Calculated properties

1. HfZrS3Se [#156], phosphorus substituting for selenium, 1-in-4 replacement: DFT (PBEsol) (remark: doubtful) total spin moment per cell 0.268 Bohr magnetons, largest local spin magnetic moment μ_spin 0.047 Bohr magnetons
2. B2 AuMg, neutral magnesium-site vacancy, 32-site supercell: DFT (PBE) average outward displacement of the defect's nearest neighbors -0.018 Å, maximum host-atom displacement 0.051 Å
3. W2TiVO8 [Cmmm]: DFT (PBE) (remark: doubtful) calculated bandgap energy 0.00 eV
4. zinc fluoride [#60], copper substituting for zinc, 25% Cu doping: rev-vdW-DF2+U total spin moment per cell 1 Bohr magnetons, largest local spin magnetic moment μ_spin 0.862 Bohr magnetons
5. Li2Ag5 [#12], (100) surface, 4.9 Å thick film: DFT (PBE) calculated bandgap energy 0.00 eV
6. SiSSe, 2D slab: DFT (PBEsol) (remark: doubtful) E_vac − E_VBM 5.87 eV
7. LaSbTe [#129]: DFT (PBEsol) unit cell dimension a 4.364 Å, cell length c 9.457 Å, density 7.161 g/cm^3, mean nearest-neighbor separation 3.171 Å, minimum nearest-neighbour distance 3.086 Å [measured: a = 4.44 Å]
8. TaWMo2 [#35]: r2SCAN meta-GGA (remark: without LO-TO splitting) ω_max(Γ) 250 cm-1
9. Ag4Sb4Se7S [#160]: PET-OMat-S (machine-learned potential) formation enthalpy -0.17 eV atom⁻¹
10. Al3NPAs [#156], (11-20) surface, 3.7 Å thick film: r2SCAN meta-GGA EA 3.67 eV
11. Sn3Si3CGe5 [#156]: DFT (PBE) mean density of states in a window of roughly ±0.4 eV centred on E_F 0.116 states/eV per atom
12. In2AlSbAs2 [#156], neutral aluminum antisite on the antimony site, 24-atom host supercell, chemical potentials taken from the elemental phases: PET-OMat-S (machine-learned potential) E_f 1.11 eV
13. Na3BiO4 [#13], neutral oxygen-site vacancy (4-fold site), 32-site supercell: HSE06+D3(BJ) calculated occupied-unoccupied gap 1.501 eV
14. Hg2AsI [#160], selenium substituting for arsenic, 25% Se doping: DFT (PBEsol) mean density of states in a window of roughly ±0.4 eV centred on E_F 0.202 states/eV per atom
15. bismuth, thin film exposing the (0001) face, around 8 angstroms thick, outermost bismuth swapped out for indium: PBE+SOC work function 3.63 eV
16. cubic strontium titanate [#221], vanadium substituting for titanium, 25% V doping: DFT-LDA (remark: doubtful: the moment doesn't fit the electron count, so bands are partly filled on this k-mesh) calculated maximum gap around the Fermi energy 1.247 eV, calculated occupied-unoccupied gap 0.000 eV [measured: undoped SrTiO3 (cubic perovskite, Pm-3m): band gap = 3.2 eV]
17. MnFeCoNi [#25], (110) surface, 4.0 Å thick film: r2SCAN+rVV10 mean density of states in a window of roughly ±0.2 eV centred on E_F 0.702 states/eV per atom, spin polarisation near the Fermi level -53.08 %, largest local spin magnetic moment μ_spin 3.887 Bohr magnetons
18. Fe3Ni2, thin film exposing the (0001) face, approximately 8 Å thick, {111} in cubic notation, with molybdenum replacing the outermost iron: WC (remark: doubtful) magnetic moment per atom 0.77 μB/atom
19. zinc-blende aluminum phosphide, (110) surface, 7.8 Å thick film: DFT (PBE) calculated bandgap energy 1.45 eV [measured: bulk AlP (F-43m): band gap = 2.52 eV (0 K, indirect)]
20. Ca2NBr [R-3m], (11-20) surface, 5.5 Å film: DFT (PBEsol) calculated bandgap energy 0.62 eV
21. Fe3NiAsP [#31]: WC (remark: doubtful: it includes the strain energy of another functional's geometry) formation enthalpy -0.34 eV atom⁻¹
22. clausthalite (lead selenide): HSE06@PBE calculated lowest direct bandgap 0.428 eV [measured: smallest direct gap = 0.29 eV (rocksalt, 300 K, direct)]
23. Ga3As2Sb [Cm], neutral As-on-Sb antisite, 30-atom cell: PBEsol0 calculated maximum gap around the Fermi energy 1.308 eV, calculated occupied-unoccupied gap 1.308 eV
24. L21 ScCu2In, (110) surface, 6.8 Å thick film: r2SCAN meta-GGA mean density of states in a window of roughly ±0.2 eV centred on E_F 0.597 states/eV per atom
25. GeSiO4 [#20], (110) surface, 10.0 Å thick film: vdW-DF-cx E_vac − E_VBM 8.07 eV
26. SrAgAu4 [Cmmm]: DFT (PBE) density 12.40 g/cm^3, mean nearest-neighbor separation 2.922 Å, unit cell dimension a 5.692 Å, b 9.903 Å, cell length c 4.671 Å, mean nearest-neighbour (NN) distance of silver for a coordination number of 6 2.853 Å
27. B1 lithium chloride, (001) surface, 5.1 Å thick film: DFT (PBEsol) (remark: doubtful) mean nearest-neighbor separation 2.436 Å, minimum nearest-neighbour distance 2.436 Å
28. TlAlSSe [#160]: DFT-LDA cell volume per atom 21.2 Å³ per atom
29. BiSbSeTe2, sheet: DFT (PBE) unit cell dimension a 4.277 Å, b 7.424 Å, mean nearest-neighbor separation 2.992 Å, height difference Δz between the highest and lowest atoms 7.205 Å, mean nearest-neighbour (NN) distance of bismuth for a coordination number of 6 3.079 Å
30. YB2C2 [#127], neutral carbon-site vacancy, 40-atom host supercell, chemical potentials taken from the elemental phases: PET-OMat-S (machine-learned potential) E_f 3.34 eV
31. lanthanum oxytelluride [#139], (101) surface, 3.9 Å thick film: HSE06 hybrid DFT E_vac − E_VBM 3.85 eV
32. Pt3Te2Se4, sheet: HSE06 hybrid DFT E_vac − E_VBM 5.72 eV